DFT results

crystal & space group & case & theory & remark & result & measured \\
\hline
ordered HgSe0.25Te0.75 & #115 & Sb substitutional on Se (SbSe), on 1 of 4 sublattice sites & MVS & doubtful & net spin magnetic moment per cell 0.285 μ_B; largest atomic spin magnetic moment 0.051 μ_B & - \\
Pd3V & #221 & Mo substitutional on vanadium (Mo_V), x_Mo = 25% & DFT-LDA & doubtful: the average over energy may be far from the value at the Fermi level itself, and can even change the other way & DOS near E_F (about ±0.4 eV) 0.997 states/eV per atom; spin polarization near E_F 65.85 % & - \\
AlBAs2 & R3m & (11-20) surface, 7.3 Å film & r²SCAN & - & calculated minimum direct band gap 1.258 eV & - \\
AuCuLaGe2 & #119 & neutral Cu vacancy (VCu), periodic cell with 25 atoms & r²SCAN-L & - & DOS near E_F (about ±0.4 eV) 0.327 states/eV per atom & - \\
GaIn6PAs6 & #8 & S substitutional on As (SAs) (site 2 of 6), on 1 of 18 sublattice sites & HSE & - & calculated HOMO-LUMO energy gap ΔE_HL 0.000 eV & - \\
CuAl2-type NiTa2 & - & - & r²SCAN & - & lattice parameter a 6.190 Å; unit-cell edge length c 4.839 Å; density ρ 15.07 g/cm3; mean NN distance 2.556 Å; mean separation ⟨d⟩ between nickel and its 10 closest neighbors 2.584 Å & a = 6.197, c = 4.86 Å (diffraction) \\
In3AuSr2 & #8 & (010) face, 4.9 Å thick film & GGA-PBEsol & - & specific surface energy 0.78 J m-2 & - \\
ZnRuHf2 & #123 & neutral Ru vacancy (VRu), periodic cell with 32 atoms & r²SCAN+SOC & - & DOS near E_F (about ±0.4 eV) 0.418 states/eV per atom & - \\
Mg6STe5 & C2/m & - & r²SCAN & - & volume per atom 24.8 Å^3/atom & - \\
lithium azide (LiN3) & - & (010) face, 9.9 Å thick film & HISS & - & electron affinity (EA) 1.33 eV & - \\
InPd3 & #69 & - & WC & - & DOS near E_F (about ±0.4 eV) 0.599 states/eV per atom & - \\
FeZrSb & #186 & - & GGA-PBEsol & - & DOS near E_F (about ±0.2 eV) 0.718 states/eV per atom; spin polarization near E_F -84.62 %; G_VRH 66.27 GPa; isotropic Young's modulus in the Voigt–Reuss–Hill (VRH) scheme 171.3 GPa; stiffness matrix element C11 242.6 GPa; stiffness matrix element C12 124.2 GPa & - \\